{"compound": "TaVO5", "space_group": "No. 107", "method": "PBEsol", "lattice constant a [Å]": 5.094, "lattice constant c [Å]": 9.160, "density [g/cm³]": 4.358, "mean distance to the nearest neighbour [Å]": 1.799, "shortest distance from Ta to its first shell of neighbours [Å]": 1.877, "longest distance from Ta to its first shell of neighbours [Å]": 1.924}
{"compound": "O3-sodium cobalt oxide", "method": "r2SCAN", "lattice constant a [Å]": 2.884, "lattice constant c [Å]": 15.45, "density [g/cm³]": 5.099, "mean distance to the nearest neighbour [Å]": 2.027, "lab value": "a = 2.886, c = 15.587 Å (O3-type layered, 300 K, hexagonal setting, synchrotron powder XRD)"}
{"compound": "TaNbO4", "space_group": "No. 65", "system": "at 5 GPa", "method": "PBEsol", "lattice constant a [Å]": 6.932, "lattice constant b [Å]": 6.941, "lattice constant c [Å]": 2.859, "density [g/cm³]": 8.157, "mean distance to the nearest neighbour [Å]": 1.998}
{"compound": "Ho3Tb5Ni2Tl2", "space_group": "No. 216", "method": "PBE", "lattice constant a [Å]": 13.59}